First-principles data

Q: What does r²SCAN give for C1 Li6 Se1 (space group P-6m2)?
A: The D$_{calc}$ is 2.101 g/cm³ and the average nearest-neighbor distance ⟨d$_{NN}$⟩ is 2.171 Å.

Task: estimate the PW91 result for Mg3 S1 Se1 Te1 (space group P3m1).
Answer: electron effective mass 0.21 m_0

Task: estimate the GGA-PBEsol result for NaAlTe2 (space group I4/mcm) (-1.5% biaxial strain in the (001) plane, other dimensions held).
Answer: calculated band gap 1.18 eV

Q: What does GGA-PBE give for ordered Ta$_{0.5}$Nb$_{0.5}$N (space group P-6m2) (remark: doubtful)?
A: The DOS within ~0.2 eV of E$_{F}$ is 0.076 states/eV per atom.

Task: estimate the EAM (force field) result for CuCoPtNi (space group Pmmm) (+0.75% biaxial strain in the (100) plane).
Answer: mean atomic volume 11.8 Å³ per atom

Q: What does PBE+U give for Cr3 Mo1 O12 Sr4 (space group P4/mmm)?
A: The total magnetic moment per atom is 0.10 Bohr magnetons per atom.

Q: What does GGA-PBEsol give for ordered Pt$_{2}$Ge$_{0.5}$Si$_{0.5}$ (space group C2/m) (pressurized to 3 GPa)?
A: The DOS within ~0.2 eV of E$_{F}$ is 0.249 states/eV per atom.

Task: estimate the GFN1-xTB (tight binding) result for Ge1 N4 Si2 (space group Pm) (pressurized to 6 GPa).
Answer: calculated band gap 4.02 eV

Task: estimate the GGA-PBEsol result for ordered Mg$_{0.25}$Zn$_{0.75}$S (space group Cm).
Answer: D$_{calc}$ 3.609 g/cm³, average nearest-neighbor distance ⟨d$_{NN}$⟩ 2.334 Å, unit-cell parameter a 14.22 Å, unit-cell edge length b 3.836 Å, c 6.654 Å and angle β between the conventional lattice vectors a and c 117.8 degrees

Task: estimate the r2SCAN+rVV10 result for Nb1 O4 V1 (space group Pmn2$_{1}$) (+2.25% strain along [010], no Poisson relaxation).
Answer: DOS within ~0.4 eV of E$_{F}$ 0.356 states/eV per atom, spin polarisation near the Fermi level 80.68 % and maximum spin magnetic moment on a single atom 1.775 μB

Task: estimate the RPBE result for Co3PtSi8 (space group C2/m).
Answer: DOS within ~0.4 eV of E$_{F}$ 0.288 states/eV per atom

Task: estimate the optB88-vdW result for ordered Hf$_{0.75}$Ti$_{0.25}$N (space group R-3m) (ε$_{biax}$ = +3% in the (0001) plane, all other strains zero).
Answer: DOS within ~0.2 eV of E$_{F}$ 0.357 states/eV per atom, E(ε) − E(0) 36.48 meV/atom and direction-averaged in-plane stress σ$_{ip}$ (positive for tension) 16.07 GPa

Task: estimate the GGA-PBEsol result for La3 Pt1 (space group P6$_{3}$/mmc).
Answer: calculated band gap 0.00 eV

Task: estimate the LDA (VWN) result for trigonal Re₄STe₇ (space group P3m1) (remark: doubtful).
Answer: total magnetic moment per atom 0.00 Bohr magnetons per atom

Task: estimate the GGA-PBEsol result for IrCu (space group P-6m2) (on the lattice of CoCu).
Answer: DOS within ~0.2 eV of E$_{F}$ 0.864 states/eV per atom and ⟨v$_{F}$⟩ 4.207 10⁵ m/s

Task: estimate the LDA result for ordered In$_{0.4}$Ga$_{0.6}$As (space group R3m).
Answer: formation enthalpy -0.25 eV per atom

Task: estimate the LDA result for N5 Nb1 Ti4 (space group R-3m) (+3% strain applied along the [0001] axis).
Answer: DOS within ~0.2 eV of E$_{F}$ 0.407 states/eV per atom, E(ε) − E(0) 10.43 meV/atom and uniaxial stress (tension positive) 12.12 GPa

Q: What does PET-OMat-S (machine-learned potential) give for cubic vanadium(IV) carbide ((001)-plane biaxial strain: +1%) (remark: without LO-TO splitting)?
A: The highest Γ-point phonon frequency is 571 cm⁻¹.

Task: estimate the r²SCAN result for Ba2ZrSnO6 (space group P4/mmm).
Answer: formation enthalpy -3.04 eV per atom

Q: What does HSE06@PBE give for Al1 K1 O4 Si1 (space group P31c)?
A: The calculated band gap is 6.32 eV.

Q: What does MACE-MPA-0 (machine-learned potential) give for Ga1 In2 N3 (space group P3m1)?
A: The formation enthalpy is -0.10 eV per atom.

Q: What does GGA-PBEsol give for a sheet of GaAlTe2 (+0.8% biaxial strain in its plane) (remark: doubtful)?
A: The E$_{vac}$ − E$_{VBM}$ is 5.51 eV.

Q: What does GGA-PBE give for sinoite (disilicon dinitride oxide) (-2.4% strain applied along the [010] axis) (remark: without LO-TO splitting)?
A: The highest Γ-point phonon frequency is 1035 cm⁻¹.

Task: estimate the GGA-PBEsol result for MnFe3 (space group P4/mmm).
Answer: total magnetic moment per atom 1.80 Bohr magnetons per atom

Measurements on CdGa2O4 (Fd-3m) find a band gap of 3.5 eV (powder, diffuse reflectance).
Task: estimate the PW91 result for spinel cadmium gallium oxide (space group Fd-3m).
Answer: calculated band gap 1.58 eV

Task: estimate the LDA result for Al1 Cr4 Cu1 S8 (space group F-43m).
Answer: total magnetic moment per atom 0.85 Bohr magnetons per atom

Q: What does GGA-PBEsol give for a nanosheet of O8 Re2 Zr1?
A: The DOS within ~0.2 eV of E$_{F}$ is 0.394 states/eV per atom.

Task: estimate the GGA-PBE result for Bi1 O14 Sb3 Zr4 (space group R-3m).
Answer: D$_{calc}$ 6.298 g/cm³, average nearest-neighbor distance ⟨d$_{NN}$⟩ 2.158 Å, unit-cell parameter a 7.570 Å, c 18.54 Å and Zr-site bond length averaged over the 6 nearest neighbours 2.102 Å

Experimentally, unstrained FePd (CuAu type, P4/mmm) has an ordered moment of 2.9 μB (for Fe, ordered state).
Q: What does LAK give for iron palladium (space group R-3m) ((0001)-plane biaxial strain: -3%)?
A: The DOS within ~0.2 eV of E$_{F}$ is 0.630 states/eV per atom, the ⟨v$_{F}$⟩ is 4.801 10⁵ m/s, the spin polarisation near the Fermi level is -65.96 % and the maximum spin magnetic moment on a single atom is 3.103 μB.

Q: What does PET-OMat-S (machine-learned potential) give for ordered Si$_{0.5}$Ge$_{0.25}$Sn$_{0.25}$ (space group P-4m2) ((001)-plane biaxial strain: -2.4%) (remark: without LO-TO splitting)?
A: The highest Γ-point phonon frequency is 375 cm⁻¹.

Task: estimate the r²SCAN result for N2 Ni1 Sn1 (space group P3m1).
Answer: formation enthalpy 0.37 eV per atom

Q: What does LAK give for ZrNbCN (space group R3m)?
A: The formation enthalpy is -1.13 eV per atom.